Computed values

hybrid DFT (HSE06) run on W3S5Se, neutral S vacancy (site 5 of 5) in a sheet, 27-atom cell finished: theoretical widest gap near the Fermi level = 1.744 eV, theoretical gap between filled and empty levels = 1.744 eV
optB86b-vdW run on GaSiGe2 (P1), neutral v_{Ga} (next to 3 Ga, 4 Ge and 3 Si), relative to the pure elements, supercell of 32 atoms (remark: doubtful: it includes the strain energy of another functional's geometry) finished: defect formation energy = 0.59 eV
PBE+D2 run on ZrSiO4 (F-43m) (remark: doubtful: it includes the strain energy of another functional's geometry) finished: energy of formation = -2.96 eV/atom; vs expt.: ZrSiO4 (zircon, I41/amd): formation enthalpy = -2023.8 kJ/mol (298 K)
DFT-LDA run on ilmenite cadmium metastannate finished: theoretical band gap = 1.13 eV; vs expt.: band gap = 3.07 eV (ilmenite)
MACE-MPA-0 (machine-learned potential) run on NaPb2LaTi4O12 (P-42m) finished: highest zone-centre vibration of the computed cell = 790.7 cm⁻¹
HSE06@PBE run on rutile-type silica, (110) surface plane, 5.9 Å thick film finished: theoretical band gap = 6.00 eV; vs expt.: bulk SiO2 (P42/mnm): optical gap = 8.75 eV (single crystal, 290 K, optical absorption threshold)
PBE+D3(BJ) run on ordered Bi2S1.5Te1.5 (Cm), free-standing 2D crystal, 1 monolayer finished: cleavage energy = 0.44 J/m2
DFT (PBE) run on Cs3BiSbBr9 (P3m1) finished: hole mass (harmonic mean over directions) = 1.437 m_e, energy of mixing from Cs3Sb2Br9 and Cs3Bi2Br9 in the P-3m1 structure = -0.341 meV/atom
PET-MAD-S 1.6 (machine-learned potential) run on Li3Zr2Ir3B (R3m), C substituting for B, 1 in 4 finished: substitution energy = 1.00 eV
rVV10 run on 3R-MoSe2 (R3m), sheet, 1 layer finished: cleavage energy = 0.45 J/m2
DFT (PBEsol) run on ordered Na0.75Li0.25S (P-6m2) finished: theoretical smallest direct gap = 1.050 eV
DFT (PBE) run on ordered Hf0.75Zr0.25N (Imm2), (100) surface plane, 4.8 Å thick film finished: density of states within about 0.2 eV of the Fermi level = 0.658 states/eV per atom
DFT (PBE) run on alpha-germanium selenide (Pnma), free-standing 2D crystal, thickness of 3 layers (remark: doubtful) finished: mean electron mass = 2.17 m_e
WC run on Mg2Si (magnesium silicide) (Fm-3m), (110) surface plane, 11.2 Å thick film (remark: doubtful: it includes the strain energy of another functional's geometry) finished: surface energy = 0.91 J/m2
PET-OMat-S (machine-learned potential) run on MnFe2 (Fmmm) finished: shear modulus (Hill average) = 78.76 GPa, Young's modulus (Hill average) = 204.4 GPa, Poisson's ratio (Hill average) = 0.298, longitudinal speed of sound in a polycrystal = 5.770 km/s, transverse speed of sound in a polycrystal = 3.097 km/s, elastic Debye temperature = 459.7 K
HSE06@PBE run on InGa2P3 (I-4m2), (100) surface plane, 7.9 Å thick film finished: theoretical smallest direct gap = 2.276 eV
DFT (PBE) run on B11 TiCu, (001) surface plane, 11.7 Å thick film (remark: doubtful: it includes the strain energy of another functional's geometry) finished: surface energy = 2.50 J/m2
DFT (PBE) run on Al2AsSb (Cm), Ge substituting for Al (site 5 of 6), 16.7% Ge finished: lattice constant a = 22.44 Å, lattice constant b = 4.220 Å, lattice constant c = 7.286 Å, mean distance from the doped site to its 4 nearest neighbours = 2.697 Å, change in volume per atom = 1.454 %
DFT-LDA run on Ag (Fm-3m) finished: volume = 16.0 Å³/atom; vs expt.: volume = 16.87 Å³/atom (diffraction)
DFT (PBEsol) run on ordered Sc0.5In0.5N (P4/mmm), C_{N} (next to 2 In and 4 Sc), site fraction 1/16 finished: substitution energy = 3.62 eV
LDA (VWN) run on Rb2Hg7 (P-3m1) finished: density of states within about 0.4 eV of the Fermi level = 0.352 states/eV per atom
HSE06@PBE run on Hf3Si3N8 (Imm2) finished: theoretical band gap = 2.59 eV
hybrid DFT (HSE06) run on ScZnInO4 (R3m), (11-20) surface plane, 8.5 Å thick film finished: electron affinity = 2.87 eV
DFT (PBE) run on Li5PCl2 (P2/m), neutral v_{Li} (site 3 of 5), calculated in a cell of 32 atoms (remark: doubtful) finished: net spin moment of the cell = 0.253 μB, largest spin moment on one atom = 0.022 μB